1. tetragonal MgHf₄In₅ intermetallic (P4/mmm, #123), (101) surface, film 9.2 angstroms in thickness: HISS near-Fermi-level density of states (DOS, window half-width ≈ 0.2 eV) 0.544 states/eV per atom
2. tetragonal Zr₂Cu₂Si₂AsP (P4mm, #99), Pt_Cu, 1 of 8 replaced: r2SCAN meta-GGA near-Fermi-level density of states (DOS, window half-width ≈ 0.4 eV) 0.165 states/eV per atom
3. rock-salt plutonium monoantimonide: PBEsol+SOC magnetic moment per atom 2.3 Bohr magnetons per atom [experiment: saturation moment per atom = 0.335 μB (magnetization along the easy [100] axis)]
4. tetragonal TaNb₂Mo₅ intermetallic (I4/mmm, #139): DFT-LDA (remark: doubtful: it includes the strain energy of another functional's geometry) enthalpy of formation -0.1 eV/atom
5. K2SBr3Cl3 (Fmm2): TPSS (remark: doubtful) hole conductivity effective mass (directional harmonic mean) 1.694 mₑ
6. tetragonal Sr₂GaNbO₆ (strontium gallium niobium oxide) (I4/m, #87), (100) surface, film 11.1 angstroms in thickness: HSE06 hybrid DFT ionization potential 6.9 eV
7. monoclinic Sr₂AuCu intermetallic (P2₁/m, #11), (010) surface, film 6.7 angstroms in thickness: DFT (PBEsol) near-Fermi-level density of states (DOS, window half-width ≈ 0.2 eV) 0.546 states/eV per atom
8. rhombohedral TaNbW₂C₃ (tantalum niobium tungsten carbide) (R3m, #160), B_C (site 3 of 3), 1 of 12 replaced: DFT (PBEsol) energy of substitution -0.3 eV